r2SCAN+rVV10 predicts that KLiSc2Se4 in Cmcm has a total magnetic moment per atom of 0.00 μB per atom.

DFT-r2SCAN gives monoclinic UTlO3Cl in P21/m a shear modulus of 14 GPa and an elastic modulus of 37 GPa.

Measurements on Ir2Gd (Fd-3m) find a volume of 17.93 Å³/atom (diffraction). DFT-PBE gives hexagonal Ir2Gd in P63/mmc a V/N of 18.3 Å³ per atom.

DFT-PBE predicts that orthorhombic Al(CN2)(NH2) in I212121 has a total magnetic moment per atom of 0.00 μB per atom.

DFT-r2SCAN gives hexagonal barium platinate (BaPtO3) in P63mc a V/N of 15.7 Å³ per atom.

r2SCAN+rVV10 gives trigonal Gd4CN2Cl2 in P-3m1 a total magnetic moment per atom of 3.11 μB per atom.

r2SCAN+U+rVV10 predicts that MnGeO4 in I41md has a theoretical density of 5.74 g/cm3 and an energy above the lowest-energy combination of other phases of 1 meV per atom.

DFT-r2SCAN predicts that orthorhombic PdRb2Se2 in Immm has an E_form of -1.05 eV per atom.